{"compound": "cubic AgAuPd2", "space_group": "#225", "method": "DFT (PBEsol)", "remark": "without LO-TO splitting", "maximum zone-center phonon frequency (no LO-TO splitting) [cm⁻¹]": 185}
{"compound": "trigonal BaMgO8Sn2Sr2", "space_group": "#164", "method": "rigid-ion Morse (force field)", "remark": "without LO-TO splitting", "maximum zone-center phonon frequency (no LO-TO splitting) [cm⁻¹]": 861}
{"compound": "hcp Co", "space_group": "#194", "system": "+1.6% biaxial strain in (0001), no Poisson relaxation", "method": "MEAM (force field)", "remark": "without LO-TO splitting", "maximum zone-center phonon frequency (no LO-TO splitting) [cm⁻¹]": 256}
{"compound": "beta-AgLi", "space_group": "#221", "method": "DFT (PBEsol)", "remark": "without LO-TO splitting", "maximum zone-center phonon frequency (no LO-TO splitting) [cm⁻¹]": 340}
{"compound": "trigonal ordered Ga0.75Al0.25N", "space_group": "#156", "system": "ε_[0001] = -1%, uniaxial", "method": "DFT (PBE)", "remark": "without LO-TO splitting", "maximum zone-center phonon frequency (no LO-TO splitting) [cm⁻¹]": 749}
{"compound": "hexagonal NNb", "space_group": "#194", "system": "at the lattice parameters of HfN", "method": "PET-MAD-S 1.6 (machine-learned potential)", "remark": "without LO-TO splitting", "maximum zone-center phonon frequency (no LO-TO splitting) [cm⁻¹]": 658}
{"compound": "monoclinic Ge3N8PbSiSn", "space_group": "#6", "method": "PET-OMat-S (machine-learned potential)", "remark": "without LO-TO splitting", "maximum zone-center phonon frequency (no LO-TO splitting) [cm⁻¹]": 866}
{"compound": "trigonal ordered Cs0.5Li1.5O", "space_group": "#164", "method": "PET-MAD-S 1.6 (machine-learned potential)", "remark": "without LO-TO splitting", "maximum zone-center phonon frequency (no LO-TO splitting) [cm⁻¹]": 866}
{"compound": "willemite-II N4Si3", "space_group": "#220", "method": "DFT (PBEsol)", "remark": "without LO-TO splitting", "maximum zone-center phonon frequency (no LO-TO splitting) [cm⁻¹]": 922, "expt.": "N4Si3 (P63/m): highest zone-centre phonon 1047 cm⁻¹ (Raman)"}
{"compound": "monoclinic ordered Ge0.25Si0.75", "space_group": "#12", "system": "P = 2 GPa", "method": "Tersoff (force field)", "remark": "without LO-TO splitting", "maximum zone-center phonon frequency (no LO-TO splitting) [cm⁻¹]": 545, "expt.": "Ge0.25Si0.75 (diamond-type random alloy, Fd-3m): highest zone-centre phonon 502 cm⁻¹ (film, 300 K, Raman scattering)"}
{"compound": "zinc-blende AsIn", "system": "-3% biaxial strain parallel to (001)", "method": "DFT (PBEsol)", "remark": "without LO-TO splitting", "maximum zone-center phonon frequency (no LO-TO splitting) [cm⁻¹]": 218, "expt.": "unstrained AsIn (zinc blende, F-43m): highest zone-centre phonon 218.7 cm⁻¹ (300 K, micro-Raman backscattering)"}
{"compound": "Heusler AgAuZn2", "system": "+2.4% biaxial strain in (001), no Poisson relaxation", "method": "SevenNet-l3i5 (machine-learned potential)", "remark": "without LO-TO splitting", "maximum zone-center phonon frequency (no LO-TO splitting) [cm⁻¹]": 123}
{"compound": "cubic GeZr", "space_group": "#225", "method": "DFT (PBE)", "remark": "without LO-TO splitting", "maximum zone-center phonon frequency (no LO-TO splitting) [cm⁻¹]": 241}
{"compound": "hexagonal NaNbSe2", "space_group": "#194", "system": "+2.4% biaxial strain parallel to (0001)", "method": "DFT (PBEsol)", "remark": "without LO-TO splitting", "maximum zone-center phonon frequency (no LO-TO splitting) [cm⁻¹]": 304}
{"compound": "PbSnS2", "space_group": "R-3m", "method": "MACE-MPA-0 (machine-learned potential)", "remark": "without LO-TO splitting", "maximum zone-center phonon frequency (no LO-TO splitting) [cm⁻¹]": 218}
{"compound": "CdCl2-type Cl2Ni", "space_group": "#166", "system": "-4.5% biaxial strain parallel to (0001)", "method": "PBE+D3(BJ)", "remark": "without LO-TO splitting", "maximum zone-center phonon frequency (no LO-TO splitting) [cm⁻¹]": 272}
{"compound": "orthorhombic ClLiO2S2", "space_group": "#44", "method": "PBE+D3(BJ)", "remark": "without LO-TO splitting", "maximum zone-center phonon frequency (no LO-TO splitting) [cm⁻¹]": 904}
{"compound": "ScCu2AlO4", "space_group": "P-3m1", "method": "SevenNet-l3i5+D3(BJ) (machine-learned potential)", "remark": "without LO-TO splitting", "maximum zone-center phonon frequency (no LO-TO splitting) [cm⁻¹]": 769}
{"compound": "tetragonal AlTa", "space_group": "#123", "system": "[001] axis strained by +2%, remaining dimensions unchanged", "method": "DFT (PBE)", "remark": "without LO-TO splitting", "maximum zone-center phonon frequency (no LO-TO splitting) [cm⁻¹]": 273}
{"compound": "GaSb-I", "system": "ε_[111] = -1.5%, uniaxial", "method": "rev-vdW-DF2", "remark": "without LO-TO splitting", "maximum zone-center phonon frequency (no LO-TO splitting) [cm⁻¹]": 212, "expt.": "GaSb (F-43m): highest zone-centre phonon 226 cm⁻¹ (by Raman scattering, on a bulk sample)"}
{"compound": "trigonal ordered Cd0.5Zn0.5S", "space_group": "#156", "method": "DFT (PBEsol)", "remark": "without LO-TO splitting", "maximum zone-center phonon frequency (no LO-TO splitting) [cm⁻¹]": 325}
{"compound": "rock-salt CdS", "method": "DFT (PBEsol)", "remark": "without LO-TO splitting", "maximum zone-center phonon frequency (no LO-TO splitting) [cm⁻¹]": 143, "expt.": "CdS (F-43m): highest zone-centre phonon 246 cm⁻¹ (film, 4.1 nm, 100 K, in situ resonant Raman)"}
{"compound": "Cu6GaPb", "space_group": "Pmm2", "method": "PET-OMAD-S (machine-learned potential)", "remark": "without LO-TO splitting", "maximum zone-center phonon frequency (no LO-TO splitting) [cm⁻¹]": 225}
{"compound": "trigonal ordered Hg0.5Zn0.5Se0.5Te0.5", "space_group": "#156", "system": "+3% biaxial strain in (11-20), no Poisson relaxation", "method": "PET-OMat-S (machine-learned potential)", "remark": "without LO-TO splitting", "maximum zone-center phonon frequency (no LO-TO splitting) [cm⁻¹]": 168}
{"compound": "sinoite (N2OSi2)", "system": "+1% biaxial strain parallel to (001)", "method": "DFT (LDA)", "remark": "without LO-TO splitting", "maximum zone-center phonon frequency (no LO-TO splitting) [cm⁻¹]": 1059}
{"compound": "trigonal CaF6GaLi", "space_group": "#163", "method": "DFT (PBE)", "remark": "without LO-TO splitting", "maximum zone-center phonon frequency (no LO-TO splitting) [cm⁻¹]": 550}
{"compound": "tetragonal Cu2O4Zn", "space_group": "#141", "method": "revPBE+D3(BJ)", "remark": "without LO-TO splitting", "maximum zone-center phonon frequency (no LO-TO splitting) [cm⁻¹]": 644}
{"compound": "orthorhombic ordered Sn0.5Ge0.5O2", "space_group": "#65", "method": "DFT (LDA)", "remark": "without LO-TO splitting", "maximum zone-center phonon frequency (no LO-TO splitting) [cm⁻¹]": 794}
{"compound": "wurtzite GaAs", "space_group": "P63mc", "method": "DFT (PBEsol)", "remark": "without LO-TO splitting", "maximum zone-center phonon frequency (no LO-TO splitting) [cm⁻¹]": 268, "expt.": "GaAs (P63mc): highest zone-centre phonon 267 cm⁻¹ (nanostructure, Raman scattering at room temperature)"}
{"compound": "cuprite-type Ag2O", "method": "DFT (PBEsol)", "remark": "without LO-TO splitting", "maximum zone-center phonon frequency (no LO-TO splitting) [cm⁻¹]": 566, "expt.": "highest zone-centre phonon 540 cm⁻¹ (powder, 300 K, far-infrared absorption)"}
{"compound": "orthorhombic ordered Sn0.5Ge0.25Si0.25O2", "space_group": "#35", "system": "+3% biaxial strain parallel to (010)", "method": "DFT (PBE)", "remark": "without LO-TO splitting", "maximum zone-center phonon frequency (no LO-TO splitting) [cm⁻¹]": 763}
{"compound": "LaNdFeO4", "space_group": "I4mm", "method": "SevenNet-0 (machine-learned potential)", "remark": "without LO-TO splitting", "maximum zone-center phonon frequency (no LO-TO splitting) [cm⁻¹]": 465}